zinc-blende ZnS (space group F-43m), -1% (001) biaxial strain / PBEsol on HSE06 bands + spin-orbit coupling / electron mobility at 300 K (mean over directions): 465.7 cm²/(V s) / electron mobility at 300 K (in the strained plane, on average): 465.6 cm²/(V s) / electron mobility at 300 K (normal to the strained plane): 465.8 cm²/(V s) / hole mobility at 300 K (mean over directions): 56.21 cm²/(V s) / hole mobility at 300 K (in the strained plane, on average): 57.92 cm²/(V s) / hole mobility at 300 K (normal to the strained plane): 52.78 cm²/(V s); vs measured: unstrained ZnS (sphalerite, F-43m): electron mobility = 180 cm²/(V s) (298 K); unstrained ZnS (β, zincblende, F-43m): hole mobility = 10 cm²/(V s)
tetragonal ZrSnS4 (space group I-4) / GLLB-SC / calculated smallest direct gap: 2.985 eV
tetragonal Co2ZrSi2 (space group I4/mmm), under an applied pressure of 5 GPa / PET-OMAD-S (machine-learned potential) / elastic constant C44: 123.0 GPa / Poisson's ratio (Hill average): 0.266 / longitudinal speed of sound in a polycrystal: 7.211 km/s / transverse speed of sound in a polycrystal: 4.069 km/s / elastic Debye temperature: 576.0 K
rhombohedral ZrTaGe2 (space group R-3m) / DFT-r2SCAN / bulk modulus: 138 GPa
hcp Hf / WC / density of states within about 0.2 eV of the Fermi level: 0.795 states/eV per atom / mean Fermi velocity: 3.930 10⁵ m/s
tetragonal Sc2InN3 (space group I4/mmm) / DFT-HSE06 / calculated smallest direct gap: 1.630 eV
rhombohedral ordered In0.5Al0.5N (space group R-3m) / DFT (LDA) / elastic constant C33: 497.2 GPa / elastic constant C44: 128.5 GPa / Poisson's ratio (Hill average): 0.240 / longitudinal speed of sound in a polycrystal: 7.753 km/s / transverse speed of sound in a polycrystal: 4.532 km/s / elastic Debye temperature: 691.4 K
orthorhombic InGaBAs3 (space group Imm2) / DFT-HSE06 / calculated band gap: 0.76 eV
Pt, under an applied pressure of 2.5 GPa / PET-OMAD-S (machine-learned potential) / bulk modulus: 279 GPa; vs measured: Pt (Fm-3m) at ambient pressure: bulk modulus = 276.4 GPa (300 K)
δ-Pd2Al3 (space group P-3m1) / DFT-PBEsol / density of states within about 0.2 eV of the Fermi level: 0.233 states/eV per atom / Drude plasma energy (mean over directions): 5.851 eV / Drude plasma energy (in the basal plane): 6.233 eV / Drude plasma energy (along c): 5.001 eV / resistivity times mean free path, ρλ (mean over directions): 14.05 10⁻¹⁶ Ω m² / resistivity times mean free path, ρλ (in the basal plane): 12.51 10⁻¹⁶ Ω m²
β-tin Si (space group I41/amd) / PET-OMat-S (machine-learned potential) / volume: 15.3 Å³/atom; vs measured: Si (Fd-3m): volume = 20.02 Å³/atom (298 K, diffraction)
TiNbCu2 (space group Pmmm) / DFT-r2SCAN / density of states within about 0.2 eV of the Fermi level: 0.897 states/eV per atom / mean Fermi velocity: 3.915 10⁵ m/s / shear modulus (Hill average): 45.39 GPa / Young's modulus (Hill average): 124.0 GPa / Drude plasma energy (mean over directions): 5.970 eV / resistivity times mean free path, ρλ (mean over directions): 6.992 10⁻¹⁶ Ω m²
B2 ScMg (space group Pm-3m) / DFT-r2SCAN / phonon-limited resistivity at 300 K: 21.8 μΩ cm
cubic K4I3F (space group Pm-3m) / DFT-PBE / energy of formation: -1.73 eV/atom
hexagonal KSnAs (space group P63mc) / DFT-PBEsol / lowest optical phonon at the zone centre (negative if imaginary): 33.81 cm⁻¹ / mean lattice thermal conductivity at 300 K: 2.674 W/(m K) / lattice thermal conductivity across the c axis at 300 K: 3.185 W/(m K) / lattice thermal conductivity along the c axis at 300 K: 1.651 W/(m K) / mean lattice thermal conductivity at 300 K with a single isotope of each element: 2.710 W/(m K)
tetragonal B4PAsSb2 (space group I-42m) / PET-OMat-S+D3(BJ) (machine-learned potential) / lowest optical phonon at the zone centre (negative if imaginary): 165.5 cm⁻¹